Relaxed structures from a DFT study of Pt on Y's site in YOF (R-3m)

They can include metastable forms and reference structures, such as a clean host or a free molecule. Learned potentials proposed many of the starting structures, and made any amorphous part.

A periodic cell (F44O44PtY43, charge +2, atomic moments summing to 0.9 μB), relaxed in r2SCAN:
132
Lattice="-1.8981 -1.0959 12.5995 -11.3886 2.1917 -6.2998 3.7962 -10.9587 -6.2998" pbc="T T T"
O -7.597 -8.616 -10.206
O -7.604 -4.356 -8.591
O -5.761 -7.934 -8.519
Pt -7.597 -8.602 -8.234
Y -3.722 -8.854 -7.988
Y -5.691 -5.423 -8.021
F -7.596 -6.616 -7.305
F -3.87 -6.614 -7.074
F -1.877 -9.897 -6.984
F -9.511 -3.278 -6.993
F -7.595 -8.753 -6.084
F -9.429 -5.497 -5.669
F -5.762 -5.518 -5.67
F -1.931 -5.516 -5.655
F -0.009 -8.769 -5.624
F -3.724 -8.728 -5.597
F -7.643 -2.163 -5.587
F -9.559 1.142 -5.583
Y 1.825 -9.84 -4.644
Y -7.59 -6.57 -4.579
Y -3.802 -6.598 -4.582
Y -0.025 -6.576 -4.572
Y -5.697 -3.291 -4.565
Y -7.581 -0.001 -4.563
Y -1.909 -9.87 -4.549
Y -9.483 -3.27 -4.539
O -5.733 -7.709 -4.068
O -1.887 -7.671 -3.995
O 1.884 -7.721 -3.976
O -7.595 -4.391 -4.012
O -3.817 -4.412 -4.03
O -5.684 -1.113 -4.027
O -9.572 -1.048 -3.926
O -5.696 -9.867 -2.308
O -1.925 -9.884 -2.278
O -7.582 -6.584 -2.321
O -3.808 -6.598 -2.322
O -0.002 -6.569 -2.289
O -9.458 -3.283 -2.27
O -5.683 -3.3 -2.288
O -1.91 -3.293 -2.312
O -7.523 -0.043 -2.335
O -3.78 -0.005 -2.31
O -11.389 0.471 -2.259
O 1.958 -10.103 -2.221
Y -9.481 -7.678 -1.769
Y -5.688 -7.686 -1.768
Y -0.022 -4.38 -1.753
Y -1.893 -1.102 -1.773
Y -1.903 -7.682 -1.736
Y 1.877 -7.602 -1.723
Y -7.58 -4.403 -1.732
Y -3.794 -4.404 -1.746
Y -9.391 -1.092 -1.679
Y -5.646 -1.123 -1.739
F 0.062 -8.799 -0.77
F -7.581 -8.77 -0.695
F -3.802 -8.761 -0.677
F -9.494 -5.508 -0.686
F -5.671 -5.482 -0.678
F -1.907 -5.484 -0.687
F -7.571 -2.189 -0.67
F -3.754 -2.187 -0.672
F -0.006 -2.184 -0.681
F -9.21 0.909 -0.58
F -0.061 -10.913 0.7
F -9.486 -7.715 0.668
F -5.704 -7.666 0.671
F -1.852 -7.682 0.673
F -7.606 -4.438 0.701
F -3.753 -4.358 0.727
F -0.001 -4.347 0.689
F -9.522 -1.203 0.712
F -5.663 -1.104 0.707
F -1.839 -1.049 0.717
Y -7.52 -8.751 1.659
Y -3.779 -8.77 1.733
Y 0.009 -8.778 1.712
Y -9.49 -5.491 1.738
Y -5.675 -5.48 1.73
Y -1.879 -5.476 1.748
Y -11.401 -2.199 1.729
Y -7.606 -2.211 1.742
Y -3.811 -2.191 1.734
Y -0.002 -2.188 1.668
Y -9.473 1.074 1.684
O 1.943 -9.894 2.229
O -11.393 0.052 2.229
O -1.901 -9.856 2.287
O -5.701 -9.841 2.316
O -7.588 -6.647 2.345
O -3.784 -6.584 2.278
O 0.03 -6.567 2.277
O -9.502 -3.32 2.301
O -5.714 -3.306 2.272
O -7.604 -0.012 2.274
O -3.782 0.027 2.321
O -1.817 -3.244 2.367
O -3.778 -8.784 4.02
O 0.028 -8.77 3.967
O -5.699 -5.482 4.004
O -1.907 -5.489 4.011
O -11.412 -2.163 3.97
O -7.617 -2.19 4.014
O -3.864 -2.227 3.96
Y -1.879 -9.861 4.542
Y 0.015 -6.575 4.549
Y -11.397 0.022 4.514
Y -3.792 -6.6 4.553
Y -9.517 -3.266 4.557
Y -5.733 -3.302 4.556
Y -1.992 -3.288 4.61
Y -3.866 -0.081 4.611
Y -7.622 0.001 4.563
F -0.001 -4.201 5.425
F -0.009 -10.953 5.612
F -1.864 -7.683 5.606
F -7.624 -4.398 5.612
F -3.799 -4.382 5.594
F -9.545 -1.077 5.627
F -5.712 -1.122 5.618
F -2.172 -1.282 5.711
F 0.009 -6.527 6.952
F -1.879 -3.397 7.006
F -5.702 -3.317 6.968
F -7.616 -0.004 6.991
Y -3.81 -4.404 8.02
Y -5.7 -1.104 8.024
Y -1.923 -1.114 7.979
O -1.919 -5.516 8.588
O -3.795 -2.206 8.556
O -1.91 -1.096 10.292

A periodic cell (F22O22PtY21, charge +1, atomic moments summing to 1.8 μB), relaxed in r2SCAN with forces of up to 0.20 eV/Å left:
66
Lattice="7.5924 -6.5752 0 -7.5924 -2.1917 6.2998 -1.8981 -7.6711 -6.2998" pbc="T T T"
F -0.074 -8.751 -5.585
Y 3.759 -13.143 -4.613
Y -1.891 -9.911 -4.593
Y 1.898 -9.88 -4.549
O 1.943 -14.218 -3.96
O 3.8 -11.03 -3.976
O 1.87 -7.667 -3.993
O -0.016 -10.946 -3.948
O -1.916 -7.685 -3.917
O 5.699 -9.799 -2.355
O -0.016 -13.179 -2.291
O 1.957 -9.878 -2.306
O -1.885 -9.741 -2.215
O -3.654 -6.656 -2.216
O -0.13 -6.674 -2.247
Pt -1.923 -7.697 -1.938
Y 5.696 -7.64 -1.781
Y -3.85 -10.974 -1.707
Y 0.067 -10.967 -1.695
Y 3.86 -10.932 -1.712
Y -5.715 -7.733 -1.705
Y 1.911 -7.718 -1.708
Y -0.029 -4.366 -1.715
F 1.961 -12.087 -0.755
F -5.728 -12.04 -0.671
F -1.916 -12.039 -0.736
F -7.581 -8.79 -0.691
F 3.831 -8.772 -0.68
F 1.852 -5.505 -0.75
F -0.006 -2.213 -0.694
F -4.031 -8.922 -0.63
F 0.237 -8.905 -0.606
F -1.879 -5.205 -0.618
F -1.925 -7.68 0.197
F -1.895 -14.312 0.679
F -3.806 -11.051 0.736
F 0.011 -11.084 0.689
F -5.753 -7.644 0.704
F 1.983 -7.617 0.722
F 5.752 -7.644 0.688
F -3.833 -4.358 0.727
F 0.072 -4.362 0.719
F 3.755 -4.39 0.684
Y -1.895 -12.066 1.716
Y -7.569 -8.763 1.714
Y -3.815 -8.785 1.688
Y 0.012 -8.777 1.672
Y 3.796 -8.769 1.738
Y -5.69 -5.497 1.737
Y -1.904 -5.458 1.694
Y 1.892 -5.482 1.753
O -1.895 -9.812 2.204
O -3.751 -6.619 2.229
O -0.053 -6.603 2.234
O 1.867 -9.867 2.261
O -7.604 -6.633 2.338
O -1.86 -3.276 2.316
O -3.804 -8.789 3.992
O -0.006 -8.762 3.99
O -5.691 -5.492 3.98
O -1.932 -5.482 3.995
O -3.839 -2.23 3.963
Y -3.807 -6.597 4.531
Y -0.028 -6.577 4.529
Y -5.72 -3.301 4.534
F -1.923 -7.662 5.616

A periodic cell (F44O44PtY43, charge +1, atomic moments summing to 1.8 μB), relaxed in r2SCAN:
132
Lattice="-1.8981 -1.0959 12.5995 -11.3886 2.1917 -6.2998 3.7962 -10.9587 -6.2998" pbc="T T T"
O -7.596 -8.772 -10.221
O -7.59 -4.341 -8.638
O -5.819 -7.755 -8.546
Pt -7.599 -8.774 -8.25
Y -3.773 -8.816 -8.009
Y -5.725 -5.449 -8.011
F -3.848 -6.607 -7.062
F -1.889 -9.876 -6.991
F -9.472 -3.272 -6.993
F -7.583 -6.307 -6.918
F -7.6 -8.77 -6.098
F 0.011 -8.776 -5.624
F -3.722 -8.721 -5.596
F -5.62 -5.455 -5.595
F -1.916 -5.507 -5.642
F -9.547 -5.445 -5.592
F -7.606 -2.167 -5.605
F -9.541 1.127 -5.597
Y -5.666 -9.872 -4.624
Y -1.886 -9.862 -4.556
Y 1.87 -9.844 -4.616
Y -3.788 -6.579 -4.574
Y 0.007 -6.577 -4.564
Y -7.585 -6.548 -4.619
Y -9.484 -3.287 -4.55
Y -5.677 -3.287 -4.566
Y -7.586 -0.003 -4.569
O -5.734 -7.699 -4.076
O -1.868 -7.67 -4
O 1.899 -7.714 -3.987
O -7.583 -4.38 -4.026
O -3.775 -4.383 -4.002
O -9.522 -1.082 -3.975
O -5.681 -1.099 -4.024
O -5.686 -9.863 -2.32
O -1.897 -9.879 -2.29
O -7.579 -6.575 -2.313
O -3.799 -6.593 -2.32
O 0.026 -6.573 -2.286
O -9.469 -3.293 -2.28
O -5.675 -3.294 -2.292
O -1.882 -3.284 -2.299
O -7.545 -0.026 -2.331
O -3.776 -0.002 -2.301
O 2.043 -9.935 -2.233
O -11.372 0.144 -2.233
Y -9.466 -7.677 -1.778
Y -5.691 -7.679 -1.773
Y 0.007 -4.385 -1.755
Y -1.878 -1.095 -1.761
Y -1.883 -7.678 -1.742
Y 1.939 -7.63 -1.709
Y -7.575 -4.398 -1.743
Y -3.78 -4.394 -1.742
Y -9.429 -1.092 -1.704
Y -5.661 -1.107 -1.746
F 0.061 -8.798 -0.76
F -7.581 -8.77 -0.699
F -3.793 -8.763 -0.689
F -9.486 -5.513 -0.687
F -5.674 -5.488 -0.688
F -1.894 -5.488 -0.693
F -7.562 -2.19 -0.685
F -3.759 -2.188 -0.683
F 0.015 -2.194 -0.688
F -9.252 0.966 -0.62
F -0.044 -10.915 0.699
F -9.478 -7.736 0.694
F -5.701 -7.678 0.675
F -1.863 -7.685 0.67
F -7.594 -4.416 0.684
F -3.771 -4.375 0.7
F 0.007 -4.383 0.68
F -9.495 -1.168 0.688
F -5.652 -1.09 0.697
F -1.84 -1.069 0.697
Y -7.552 -8.753 1.693
Y -3.787 -8.774 1.733
Y 0.01 -8.766 1.723
Y -9.485 -5.481 1.724
Y -5.689 -5.481 1.733
Y -1.896 -5.486 1.742
Y -11.384 -2.192 1.714
Y -7.588 -2.201 1.727
Y -3.788 -2.196 1.729
Y 0.01 -2.236 1.69
O 1.954 -9.89 2.227
O -11.379 0.055 2.221
O -1.902 -9.856 2.288
O -5.718 -9.842 2.317
O -7.584 -6.62 2.319
O -3.794 -6.588 2.279
O -0.005 -6.561 2.303
O -9.487 -3.294 2.277
O -5.696 -3.297 2.268
O -1.85 -3.275 2.321
O -7.585 -0.001 2.264
O -3.748 0.025 2.325
O -3.794 -8.78 4.01
O 0.029 -8.78 3.976
O -5.702 -5.481 4.005
O -1.912 -5.483 4.011
O -11.39 -2.163 3.971
O -7.598 -2.181 4.003
O -3.833 -2.216 3.963
Y -1.888 -9.862 4.545
Y -9.496 -3.264 4.545
Y -5.711 -3.3 4.55
Y -11.384 0.021 4.518
Y -3.801 -6.588 4.557
Y 0.004 -6.577 4.558
Y -1.944 -3.29 4.588
Y -7.599 0.011 4.552
Y -3.809 -0.048 4.591
F 0 -4.341 5.542
F 0.012 -10.953 5.609
F -1.88 -7.683 5.603
F -7.617 -4.383 5.605
F -3.799 -4.38 5.605
F -9.518 -1.074 5.614
F -5.689 -1.104 5.608
F -2.123 -1.234 5.669
F 0.012 -6.574 6.975
F -1.882 -3.356 6.999
F -5.696 -3.298 6.97
F -7.609 0.003 6.985
Y -3.792 -4.394 8.026
Y -5.694 -1.095 8.026
Y -1.909 -1.107 7.973
O -1.897 -5.502 8.581
O -3.79 -2.194 8.563
O -1.893 -1.097 10.281

A periodic cell (F22O22PtY21, charge +1, atomic moments summing to 1.8 μB), relaxed in r2SCAN with forces of up to 0.16 eV/Å left:
66
Lattice="7.5924 -6.5752 0 -7.5924 -2.1917 6.2998 -1.8981 -7.6711 -6.2998" pbc="T T T"
F 0.008 -8.803 -5.644
Y 3.757 -13.117 -4.664
Y -1.876 -9.923 -4.638
Y 1.88 -9.852 -4.56
O -1.972 -7.709 -4.217
O 0.003 -10.956 -3.957
O 3.771 -10.971 -4.049
O 1.974 -14.194 -3.925
O 1.83 -7.636 -3.946
O 0.01 -13.163 -2.254
O -5.713 -9.876 -2.284
O 1.945 -9.885 -2.32
O 5.689 -9.838 -2.349
O -1.734 -9.705 -2.271
O -0.392 -6.821 -2.324
O -3.561 -6.524 -2.279
Pt -2.088 -7.794 -2.004
Y -3.838 -11.005 -1.727
Y 0.092 -10.963 -1.686
Y 3.852 -10.911 -1.711
Y -5.715 -7.691 -1.713
Y 1.882 -7.739 -1.699
Y 5.688 -7.661 -1.749
Y -0.069 -4.393 -1.716
F -3.714 -8.731 -0.898
F 1.734 -5.584 -0.867
F -1.937 -11.966 -0.757
F -5.68 -12.064 -0.692
F 1.988 -12.091 -0.737
F -7.585 -8.773 -0.686
F 3.757 -8.792 -0.706
F -0.045 -2.227 -0.684
F -1.886 -5.197 -0.551
F 0.27 -8.916 -0.526
F -1.887 -14.195 0.635
F -5.647 -7.726 0.644
F 5.615 -7.709 0.636
F 3.689 -4.428 0.631
F 0.005 -11.126 0.699
F -3.846 -10.882 0.677
F 2.011 -7.58 0.748
F 0.109 -4.385 0.711
F -1.919 -7.661 0.784
F -3.838 -4.348 0.756
Y -1.895 -12.063 1.718
Y -7.612 -8.793 1.666
Y -0.026 -8.741 1.731
Y -1.911 -5.514 1.724
Y -3.778 -8.753 1.762
Y 3.801 -8.762 1.756
Y -5.706 -5.481 1.768
Y 1.903 -5.481 1.79
O -1.89 -9.882 2.272
O 1.869 -9.853 2.291
O -7.579 -6.687 2.35
O -3.834 -6.572 2.308
O 0.008 -6.561 2.308
O -1.835 -3.274 2.34
O -3.798 -8.789 4.006
O -0.022 -8.753 4.036
O -5.738 -5.47 4.027
O -1.935 -5.496 4.014
Y -5.727 -3.292 4.545
Y -3.845 -6.585 4.551
Y -0.022 -6.564 4.556
F -1.922 -7.655 5.626

A periodic cell (F22O22PtY21, charge +3), relaxed in r2SCAN with forces of up to 0.26 eV/Å left:
66
Lattice="7.5924 -6.5752 0 -7.5924 -2.1917 6.2998 -1.8981 -7.6711 -6.2998" pbc="T T T"
F -0.074 -8.723 -5.579
Y 3.705 -13.069 -4.701
Y -1.919 -9.837 -4.668
Y 1.848 -9.824 -4.544
O 1.822 -7.582 -3.961
O 1.951 -14.13 -3.934
O 3.781 -11.04 -3.938
O -0.124 -10.884 -3.891
O -1.933 -7.513 -3.934
O -0.017 -13.153 -2.275
O 1.959 -9.835 -2.343
O 5.69 -9.735 -2.346
O -1.908 -9.34 -2.239
O -3.606 -6.774 -2.182
O -0.203 -6.804 -2.213
Pt -1.908 -7.532 -1.971
Y -3.951 -10.965 -1.659
Y 0.126 -10.974 -1.66
Y 3.847 -10.837 -1.715
Y -5.769 -7.732 -1.687
Y 1.968 -7.703 -1.668
Y -0.014 -4.251 -1.718
F -1.934 -11.776 -0.892
F -1.879 -5.418 -0.909
F 2.027 -12.045 -0.809
F 1.758 -5.483 -0.815
F -5.764 -11.985 -0.676
F -7.609 -8.769 -0.688
F 3.806 -8.737 -0.681
F -0.009 -2.144 -0.71
F -4.085 -8.943 -0.584
F 0.288 -8.942 -0.581
F -1.893 -7.67 0.139
F -1.898 -14.126 0.594
F 0.008 -11.165 0.685
F -5.771 -7.566 0.674
F 5.727 -7.606 0.678
F 1.998 -7.534 0.73
F -3.707 -4.322 0.691
F -0.042 -4.312 0.667
F 3.669 -4.326 0.668
F -3.835 -11.072 0.782
Y -7.557 -8.699 1.619
Y -1.905 -12.023 1.729
Y -3.827 -8.754 1.694
Y 0.011 -8.724 1.668
Y 3.798 -8.708 1.734
Y -5.682 -5.46 1.725
Y -1.912 -5.404 1.737
Y 1.858 -5.434 1.763
O -1.894 -9.764 2.189
O 1.879 -9.833 2.212
O -3.759 -6.583 2.224
O -0.065 -6.535 2.226
O -7.612 -6.656 2.399
O -1.813 -3.187 2.4
O -3.878 -2.178 3.938
O -3.809 -8.752 3.998
O -0.012 -8.695 3.976
O -5.7 -5.431 3.96
O -1.968 -5.444 3.993
Y -1.896 -9.764 4.502
Y -3.844 -6.562 4.523
Y -0.051 -6.518 4.519
Y -5.743 -3.25 4.503
F -1.946 -7.602 5.607

A periodic cell (F44O44PtY43, charge +3), relaxed in r2SCAN with forces of up to 0.11 eV/Å left:
132
Lattice="-1.8981 -1.0959 12.5995 -11.3886 2.1917 -6.2998 3.7962 -10.9587 -6.2998" pbc="T T T"
O -7.591 -8.789 -10.264
O -7.598 -4.3 -8.645
O -6.027 -7.842 -8.504
Pt -7.594 -8.787 -8.312
Y -3.682 -8.868 -7.966
Y -5.735 -5.35 -7.973
F -3.963 -6.682 -7.177
F -1.876 -9.893 -6.989
F -9.465 -3.235 -6.996
F -7.601 -6.249 -6.917
F -7.588 -8.759 -6.2
F -1.971 -5.55 -5.682
F 0.006 -8.795 -5.632
F -3.703 -8.724 -5.595
F -9.584 -5.404 -5.596
F -5.597 -5.437 -5.606
F -7.651 -2.132 -5.563
F -9.535 1.12 -5.615
Y 1.85 -9.828 -4.712
Y -5.658 -9.87 -4.631
Y -3.791 -6.579 -4.572
Y -0.006 -6.582 -4.567
Y -7.576 -6.532 -4.62
Y -5.677 -3.28 -4.55
Y -7.592 -0.005 -4.554
Y -1.881 -9.862 -4.532
Y -9.488 -3.281 -4.523
O -5.739 -7.696 -4.098
O -1.859 -7.674 -3.99
O -7.585 -4.381 -4.027
O -3.778 -4.388 -3.992
O -5.68 -1.097 -4.016
O 1.895 -7.756 -3.946
O -9.585 -1.052 -3.905
O -5.688 -9.854 -2.334
O -1.917 -9.886 -2.276
O -7.566 -6.572 -2.311
O -3.796 -6.601 -2.334
O 0.019 -6.547 -2.277
O -9.436 -3.304 -2.254
O -5.676 -3.302 -2.286
O -1.886 -3.279 -2.307
O -7.517 -0.056 -2.322
O -3.767 0 -2.304
O 2.233 -10.022 -2.206
O -11.384 0.332 -2.189
Y -9.457 -7.667 -1.81
Y -5.681 -7.675 -1.789
Y -0.015 -4.371 -1.777
Y -1.884 -1.098 -1.786
Y -1.887 -7.672 -1.74
Y 1.925 -7.522 -1.675
Y -7.555 -4.419 -1.728
Y -3.777 -4.397 -1.736
Y -9.349 -1.148 -1.657
Y -5.624 -1.128 -1.736
F 0.163 -8.853 -0.863
F -7.581 -8.773 -0.717
F -3.791 -8.753 -0.677
F -9.5 -5.528 -0.682
F -5.642 -5.487 -0.664
F -1.915 -5.484 -0.687
F -7.53 -2.195 -0.651
F -3.754 -2.202 -0.677
F 0.015 -2.191 -0.703
F -9.246 0.97 -0.656
F -0.051 -10.904 0.696
F -9.475 -7.738 0.684
F -5.711 -7.686 0.663
F -1.813 -7.692 0.652
F -7.599 -4.462 0.704
F 0.002 -4.386 0.662
F -9.503 -1.171 0.678
F -5.601 -1.07 0.736
F -1.851 -1.072 0.681
F -3.743 -4.354 0.754
Y -7.531 -8.739 1.589
Y 0.003 -2.266 1.592
Y -3.792 -8.774 1.734
Y 0.012 -8.759 1.72
Y -9.486 -5.472 1.725
Y -5.685 -5.486 1.742
Y -11.395 -2.187 1.704
Y -7.584 -2.199 1.739
Y -3.792 -2.2 1.742
Y -1.894 -5.493 1.752
O 1.97 -9.881 2.199
O -11.382 0.074 2.191
O -1.909 -9.852 2.278
O -3.798 -6.602 2.275
O -0.006 -6.541 2.325
O -9.489 -3.283 2.272
O -5.706 -3.304 2.27
O -7.588 0.001 2.26
O -5.778 -9.815 2.386
O -7.59 -6.679 2.375
O -1.803 -3.251 2.383
O -3.688 0.053 2.397
O -11.414 -2.148 3.939
O -3.776 -8.798 4.019
O 0.037 -8.776 3.954
O -5.715 -5.464 4.024
O -1.948 -5.502 4.027
O -7.606 -2.169 4.006
O -3.868 -2.234 3.975
Y -1.868 -9.859 4.529
Y -9.514 -3.217 4.54
Y -11.386 0.03 4.482
Y -3.822 -6.612 4.556
Y 0.004 -6.581 4.562
Y -5.745 -3.294 4.562
Y -2.027 -3.346 4.629
Y -3.896 -0.085 4.634
Y -7.625 0.017 4.557
F -0.002 -4.257 5.442
F 0.02 -10.943 5.595
F -1.862 -7.693 5.616
F -7.665 -4.355 5.618
F -3.818 -4.393 5.614
F -2.128 -1.225 5.633
F -9.538 -1.068 5.606
F -5.717 -1.097 5.627
F 0.02 -6.556 6.976
F -1.884 -3.358 6.984
F -5.712 -3.305 6.962
F -7.665 0.018 7.01
Y -3.815 -4.397 8.023
Y -5.705 -1.095 8.03
Y -1.922 -1.106 7.963
O -3.796 -2.195 8.544
O -1.919 -5.512 8.553
O -1.9 -1.092 10.264

A periodic cell (F22O22PtY21, charge +3), relaxed in r2SCAN with forces of up to 0.23 eV/Å left:
66
Lattice="7.5924 -6.5752 0 -7.5924 -2.1917 6.2998 -1.8981 -7.6711 -6.2998" pbc="T T T"
F -0.092 -8.722 -5.54
Y 3.613 -13.037 -4.837
Y -1.939 -9.921 -4.641
Y 1.831 -9.812 -4.529
O -2.029 -7.582 -4.25
O -0.066 -10.98 -4.001
O 1.876 -7.624 -3.967
O 1.948 -14.146 -3.901
O 3.704 -11.006 -3.93
O -2.776 -7.163 -3.035
O 5.699 -9.879 -2.265
O -1.712 -9.582 -2.341
O -0.158 -6.834 -2.319
O -0.014 -13.141 -2.22
O -5.716 -9.866 -2.233
O 1.85 -9.818 -2.219
Y 0.022 -10.964 -1.726
Y -3.847 -10.948 -1.679
Y 3.802 -10.78 -1.676
Y -5.835 -7.754 -1.676
Y 1.929 -7.658 -1.695
Y 5.704 -7.662 -1.742
Y -0.047 -4.394 -1.716
Pt -1.703 -7.782 -1.591
F 2.295 -12.264 -0.976
F -3.558 -8.567 -0.82
F -2.011 -5.792 -0.832
F -1.929 -11.885 -0.747
F -7.628 -8.761 -0.652
F 3.776 -8.745 -0.699
F 1.772 -5.525 -0.746
F -0.028 -2.208 -0.666
F -5.742 -12.012 -0.635
F -0.165 -8.674 -0.478
F -1.964 -14.134 0.631
F 0.147 -11.085 0.587
F -5.675 -7.701 0.649
F -0.137 -4.415 0.639
F 3.676 -4.367 0.622
F -3.839 -10.91 0.708
F 1.947 -7.65 0.738
F 5.613 -7.664 0.657
F -3.722 -4.335 0.682
F -1.907 -7.649 1.033
Y -1.906 -12.074 1.749
Y -7.543 -8.738 1.677
Y -3.76 -8.75 1.774
Y 0.008 -8.734 1.828
Y 3.811 -8.741 1.795
Y -5.697 -5.467 1.788
Y -1.931 -5.49 1.795
Y 1.862 -5.484 1.773
O -1.855 -9.936 2.302
O 1.918 -9.861 2.331
O -7.593 -6.639 2.337
O -3.863 -6.54 2.325
O 0.016 -6.527 2.349
O -1.857 -3.24 2.393
O -3.793 -8.761 4.012
O -5.774 -5.476 4.034
O -1.957 -5.441 4.047
O -0.013 -8.737 4.069
Y -3.869 -6.547 4.544
Y -0.042 -6.527 4.576
Y -5.734 -3.305 4.589
F -1.952 -7.639 5.558

A periodic cell (F44O44PtY43, charge +2, atomic moments summing to 0.9 μB), relaxed in r2SCAN with forces of up to 0.10 eV/Å left:
132
Lattice="-1.8981 -1.0959 12.5995 -11.3886 2.1917 -6.2998 3.7962 -10.9587 -6.2998" pbc="T T T"
O -7.6 -8.652 -10.22
O -7.598 -4.359 -8.612
O -5.795 -7.932 -8.512
Pt -7.599 -8.633 -8.251
Y -3.712 -8.853 -7.989
Y -5.7 -5.418 -8.004
F -3.879 -6.631 -7.102
F -7.581 -6.507 -7.097
F -1.875 -9.898 -6.99
F -9.483 -3.27 -6.998
F -7.582 -8.785 -6.11
F -1.936 -5.523 -5.662
F -0.003 -8.774 -5.629
F -3.704 -8.718 -5.592
F -9.49 -5.458 -5.64
F -5.676 -5.481 -5.637
F -7.633 -2.152 -5.582
F -9.543 1.143 -5.587
Y 1.837 -9.832 -4.655
Y -7.577 -6.559 -4.621
Y -3.79 -6.588 -4.578
Y -0.01 -6.577 -4.568
Y -5.68 -3.289 -4.564
Y -7.572 -0.003 -4.566
Y -1.9 -9.867 -4.549
Y -9.479 -3.273 -4.538
O -5.728 -7.703 -4.083
O -1.868 -7.669 -3.99
O 1.891 -7.726 -3.975
O -7.585 -4.391 -4.028
O -3.789 -4.397 -4.011
O -5.67 -1.107 -4.026
O -9.565 -1.049 -3.931
O -5.687 -9.86 -2.315
O -1.916 -9.883 -2.282
O -7.571 -6.576 -2.325
O -3.802 -6.595 -2.327
O 0.016 -6.565 -2.282
O -9.443 -3.286 -2.27
O -5.677 -3.299 -2.292
O -1.89 -3.285 -2.306
O -7.514 -0.046 -2.341
O -3.768 -0.001 -2.31
O 1.996 -10.051 -2.209
O -11.344 0.437 -2.234
Y -9.463 -7.67 -1.785
Y -5.684 -7.678 -1.777
Y -0.008 -4.379 -1.755
Y -1.882 -1.097 -1.775
Y -1.892 -7.678 -1.737
Y 1.901 -7.602 -1.709
Y -7.568 -4.407 -1.738
Y -3.782 -4.396 -1.742
Y -9.377 -1.095 -1.679
Y -5.635 -1.122 -1.741
F 0.065 -8.804 -0.778
F -7.576 -8.769 -0.7
F -3.792 -8.756 -0.678
F -9.487 -5.511 -0.689
F -5.656 -5.478 -0.674
F -1.904 -5.482 -0.692
F -7.556 -2.187 -0.664
F -3.752 -2.19 -0.677
F 0.012 -2.178 -0.68
F -9.177 0.913 -0.583
F -0.046 -10.912 0.699
F -9.472 -7.718 0.673
F -5.703 -7.669 0.668
F -1.844 -7.676 0.674
F -7.6 -4.446 0.702
F -3.74 -4.353 0.736
F 0.004 -4.352 0.681
F -9.514 -1.194 0.706
F -5.644 -1.096 0.713
F -1.839 -1.056 0.705
Y -7.517 -8.75 1.648
Y -3.776 -8.768 1.732
Y 0.017 -8.768 1.71
Y -9.483 -5.489 1.733
Y -5.675 -5.482 1.736
Y -11.39 -2.194 1.724
Y -7.596 -2.206 1.738
Y -3.804 -2.19 1.736
Y 0.009 -2.198 1.656
Y -9.464 1.08 1.676
Y -1.878 -5.476 1.752
O 1.962 -9.885 2.213
O -11.383 0.057 2.224
O -1.896 -9.854 2.282
O -5.704 -9.834 2.327
O -3.785 -6.584 2.28
O 0.02 -6.555 2.293
O -9.492 -3.312 2.297
O -5.708 -3.305 2.272
O -7.594 -0.008 2.27
O -3.761 0.03 2.33
O -7.58 -6.655 2.354
O -1.805 -3.238 2.375
O -3.767 -8.785 4.019
O 0.039 -8.77 3.96
O -5.699 -5.477 4.013
O -1.914 -5.487 4.016
O -11.403 -2.162 3.964
O -7.608 -2.185 4.012
O -3.858 -2.225 3.964
Y -1.868 -9.859 4.537
Y -11.387 0.025 4.506
Y -3.794 -6.601 4.556
Y 0.02 -6.571 4.551
Y -9.507 -3.262 4.553
Y -5.728 -3.298 4.557
Y -1.991 -3.296 4.616
Y -3.857 -0.072 4.609
Y -7.615 0.007 4.561
F 0.007 -4.216 5.427
F 0.006 -10.947 5.611
F -1.853 -7.682 5.609
F -7.635 -4.396 5.606
F -3.794 -4.382 5.601
F -9.537 -1.075 5.618
F -5.705 -1.111 5.619
F -2.149 -1.264 5.686
F 0.023 -6.529 6.956
F -1.869 -3.381 6.998
F -5.7 -3.316 6.962
F -7.619 0.002 6.993
Y -3.8 -4.399 8.023
Y -5.69 -1.099 8.023
Y -1.912 -1.108 7.969
O -1.911 -5.513 8.58
O -3.786 -2.203 8.55
O -1.9 -1.091 10.282
